DFT results

crystal; space group; method; remark; result; measured
MgHfInC; No. 187; SevenNet-l3i5 (machine-learned potential); -; "C44 16.77 GPa; Poisson's ratio (Voigt–Reuss–Hill average) 0.307; longitudinal wave speed c_L in a polycrystal 3.912 km s⁻¹; isotropic aggregate V_S 2.064 km s⁻¹; θ_D from the mean sound velocity 261.1 K"; -
PtInAl; No. 216; LDA; -; C44 29.42 GPa; -
In5GaN6; No. 157; PBEsol; -; "C44 53.05 GPa; Poisson's ratio (Voigt–Reuss–Hill average) 0.316; calculated Vickers hardness (empirical relation) 9.045 GPa; longitudinal wave speed c_L in a polycrystal 5.702 km s⁻¹; isotropic aggregate V_S 2.958 km s⁻¹; θ_D from the mean sound velocity 402.2 K"; -
WP; No. 109; LDA; doubtful: differences from other cells or methods may come from unequal k-meshes, smearings or other settings; "C44 117.3 GPa; Poisson's ratio (Voigt–Reuss–Hill average) 0.297; longitudinal wave speed c_L in a polycrystal 5.887 km s⁻¹; isotropic aggregate V_S 3.164 km s⁻¹; θ_D from the mean sound velocity 434.7 K"; WP (Pnma): Debye temperature 472 K (single crystal, calorimetric, low-temperature specific heat)
MoPb2; No. 180; r2SCAN; -; "C44 47.44 GPa; Poisson's ratio (Voigt–Reuss–Hill average) 0.305; longitudinal wave speed c_L in a polycrystal 3.533 km s⁻¹; isotropic aggregate V_S 1.871 km s⁻¹; θ_D from the mean sound velocity 222.0 K"; -
ScIrSi3; No. 107; SevenNet-0 (machine-learned potential); -; "C44 20.65 GPa; Poisson's ratio (Voigt–Reuss–Hill average) 0.418; longitudinal wave speed c_L in a polycrystal 4.908 km s⁻¹; isotropic aggregate V_S 1.839 km s⁻¹; θ_D from the mean sound velocity 245.8 K"; -
PtCoSi4; R-3m; SevenNet-l3i5 (machine-learned potential); -; C44 28.67 GPa; -
Ba3CdP2O; No. 123; SevenNet-l3i5 (machine-learned potential); -; "C44 7.62 GPa; Poisson's ratio (Voigt–Reuss–Hill average) 0.313; longitudinal wave speed c_L in a polycrystal 3.321 km s⁻¹; isotropic aggregate V_S 1.733 km s⁻¹; θ_D from the mean sound velocity 180.5 K"; -
3R-AgInO2; -; MACE-MPA-0+D3(BJ) (machine-learned potential); -; C44 13.91 GPa; -
wurtzite GaAs; No. 186; PET-MAD-S 1.6 (machine-learned potential); -; "C44 32.99 GPa; Poisson's ratio (Voigt–Reuss–Hill average) 0.238; calculated Vickers hardness (empirical relation) 6.080 GPa; longitudinal wave speed c_L in a polycrystal 4.718 km s⁻¹; isotropic aggregate V_S 2.767 km s⁻¹; θ_D from the mean sound velocity 321.9 K"; GaAs (F-43m): Poisson's ratio 0.24, microindentation hardness 7.5 GPa, longitudinal speed of sound 5.24 km/s, transverse speed of sound 3.35 km/s (single crystal, 300 K, piezoelectrically active shear mode), Debye temperature 344 K (0 K)
RuCoNi2; R-3m; PET-OMat-S (machine-learned potential); -; "C44 94.35 GPa; Poisson's ratio (Voigt–Reuss–Hill average) 0.292; longitudinal wave speed c_L in a polycrystal 6.010 km s⁻¹; isotropic aggregate V_S 3.255 km s⁻¹; θ_D from the mean sound velocity 475.4 K"; -
TaNb2C3; No. 139; PET-OMAD-S (machine-learned potential); -; "C44 111.5 GPa; Poisson's ratio (Voigt–Reuss–Hill average) 0.282; longitudinal wave speed c_L in a polycrystal 6.901 km s⁻¹; isotropic aggregate V_S 3.804 km s⁻¹; θ_D from the mean sound velocity 567.5 K"; -